Simulation summary

Q: What does r²SCAN give for a neutral Sc vacancy (V_Sc) in InPt2Sc2 [P4/mbm, no. 127] (30-site supercell)?
A: The density of states within about 0.4 eV of the Fermi energy is 0.592 states/eV per atom.

Q: What does HSE06 give for CuIrIn4 [P4/mmm]?
A: The bulk modulus is 86 GPa.

Task: estimate the r2SCAN+SOC result for the (10-11) Cu4Ag5 surface [P-3m1, no. 164] (film 9.5 angstroms in thickness) (remark: doubtful: it includes the strain energy of another functional's geometry).
Answer: surface energy 1.06 J/m2

Task: estimate the HSE06 result for a Si atom occupying an In lattice site (Si_In) in wurtzite InAs (1/18 substitution) (remark: doubtful: it includes the strain energy of another functional's geometry).
Answer: ΔE_sub 1.67 eV

Q: What does r²SCAN give for a S atom occupying a Te lattice site (S_Te) (site 2 of 5) in ZnHg5SeTe5 [P1, no. 1] (1/15 substitution)?
A: The unit cell dimension a is 4.506 angstrom, the b-axis length is 9.033 angstrom, the cell length c is 10.15 angstrom, the average nearest-neighbor distance at the 4-coordinate dopant site is 2.593 angstrom and the relative change in volume per atom is -1.722 %.

Task: estimate the r2SCAN+rVV10 result for Pb substituting for As in a sheet of AsP3 (1 in 12) (remark: doubtful).
Answer: E_vac − E_CBM 5.32 eV

Task: estimate the r²SCAN result for a neutral Rh vacancy (V_Rh) (site 3 of 3) in Rh8Sr3B6 [Fmmm, no. 69] (34-site supercell).
Answer: density of states within about 0.4 eV of the Fermi energy 0.259 states/eV per atom

Task: estimate the PBEsol result for neutral antisite Sc on the Al sublattice (Sc_Al) (8-fold site) in Al3Pt4ScCa2 [P-4m2, no. 115] (30-site supercell, all Δμ = 0 relative to the elemental phases).
Answer: formation enthalpy 0.57 eV

Task: estimate the MACE-MPA-0 (machine-learned potential) result for the (110) CuRu4Zr5 surface [P4/mmm, no. 123] (film 9.1 angstroms in thickness).
Answer: surface energy 1.70 J/m2

Q: What does MACE-MPA-0 (machine-learned potential) give for an I atom occupying a Cl lattice site (I_Cl) in SnCs2Cl4Br2 [I4/mmm, no. 139] (1/16 substitution)?
A: The ΔE_sub is 0.91 eV.

Task: estimate the PBEsol+D3(BJ) result for Ga substituting for Cu in Rb2CuCl2Br2 [P21/c] (1 in 4) (remark: doubtful).
Answer: net spin magnetisation per cell 0.000 μB and maximum site-projected spin moment 0.000 μB

Q: What does rev-vdW-DF2 give for an Al atom occupying an In lattice site (Al_In) (site 4 of 6) in In2PSb [Pm, no. 6] (1/12 substitution)?
A: The ΔE_sub is -0.60 eV.

Task: estimate the HLE17 result for a neutral Hg vacancy (V_Hg) in MnHgO3 [R-3, no. 148] (40-site supercell).
Answer: net spin magnetisation per cell 1.999 μB and maximum site-projected spin moment 3.068 μB

Q: What does r²SCAN give for a Co atom occupying a Si lattice site (Co_Si) in In2Si2O7 [C2/m, no. 12] (1/8 substitution)?
A: The net spin magnetisation per cell is 5 μB and the maximum site-projected spin moment is 3.126 μB.

Q: What does CAM-B3LYP give for a neutral Cd-on-Zn antisite in Cd3ZnS2Se2 [Cmm2] (32-atom cell)?
A: The calculated largest gap near E_F is 4.375 eV and the calculated gap between the highest occupied and lowest unoccupied levels is 4.375 eV.

Q: What does r2SCAN+SOC give for a neutral P vacancy (V_P) (site 2 of 3) in Al2In6N5P3 [Cm, no. 8] (32-site supercell, all Δμ = 0 relative to the elemental phases) (remark: doubtful: it includes the strain energy of another functional's geometry)?
A: The formation enthalpy is 1.43 eV.

Task: estimate the r2SCAN+D3(BJ)+SOC result for a two-dimensional crystal of BiInS [C2/m, no. 12] (5 monolayers).
Answer: IP 4.44 eV

Task: estimate the PBEsol result for Au2Ba [I41/amd, no. 141].
Answer: V/N 28.0 Å^3/atom
As measured, Au2Ba (P6/mmm) has a volume of 27.44 Å³/atom (diffraction).

Q: What does r²SCAN give for the (100) TaZr2Ge2 surface [P4/mbm, no. 127] (film 10.4 angstroms in thickness)?
A: The E_vac − E_F is 3.79 eV.

Task: estimate the mTASK result for Mg2Ge2PSbAs2 [C2, no. 5].
Answer: calculated VBM–CBM gap 1.91 eV

Q: What does PBEsol give for TiZr3N [C2/m, no. 12]?
A: The density of states within about 0.4 eV of the Fermi energy is 0.986 states/eV per atom.

Q: What does OFR2 give for Pd2B [Pnnm, no. 58]?
A: The density of states within about 0.4 eV of the Fermi energy is 0.269 states/eV per atom.

Task: estimate the r²SCAN result for a Cs atom occupying a Rb lattice site (Cs_Rb) (5-fold site) in Rb2SiS3 [C2/m, no. 12] (1/12 substitution).
Answer: unit cell dimension a 13.39 angstrom, b-axis length 6.920 angstrom, cell length c 9.674 angstrom, average nearest-neighbor distance at the 5-coordinate dopant site 3.545 angstrom and relative change in volume per atom 1.006 %

Task: estimate the MACE-MPA-0 (machine-learned potential) result for the (10-11) hexagonal ZrO surface [P-62m, no. 189] (film 5.2 angstroms in thickness).
Answer: surface energy 0.99 J/m2

Q: What does optB88-vdW give for In5Lu3 [Cmmm, no. 65]?
A: The density of states within about 0.4 eV of the Fermi energy is 0.535 states/eV per atom.

Q: What does HSE06 give for a Si atom occupying an Al lattice site (Si_Al) (site 2 of 3) in Al3Ga5AsSb7 [Pmm2, no. 25] (1/6 substitution) (remark: doubtful: it includes the strain energy of another functional's geometry)?
A: The ΔE_sub is 1.69 eV.

Task: estimate the PET-OMat-S (machine-learned potential) result for ZnKP [P-6m2, no. 187].
Answer: V/N 25.1 Å^3/atom
Measurements on ZnKP (P63/mmc) find a volume of 24.48 Å³/atom (diffraction).

Task: estimate the PBEsol result for Zr2Y3CaN6 [C2/m, no. 12] (remark: without LO-TO splitting).
Answer: top zone-centre optical mode 575 cm⁻¹

Q: What does LDA give for the (100) Ni6Ir2Mn surface [P-1, no. 2] (film 8.6 angstroms in thickness) (remark: not the ground state; doubtful: it includes the strain energy of another functional's geometry)?
A: The surface energy is 3.46 J/m2.

Q: What does GW (G0W0 from r2SCAN) give for CrPO5 [Cc]?
A: The calculated largest gap near E_F is 3.151 eV and the calculated gap between the highest occupied and lowest unoccupied levels is 3.151 eV.

Task: estimate the mBEEF result for a Si atom occupying a N lattice site (Si_N) in Sr2H3NO6 [P-62m, no. 189] (x_Si = 16.7%).
Answer: net spin magnetisation per cell 1 μB and maximum site-projected spin moment 0.055 μB

Q: What does r²SCAN give for a (110)-oriented slab of Al2NiPt (thickness of about 8 Å, with substitution of the outermost Al by Ga)?
A: The calculated VBM–CBM gap is 0.00 eV.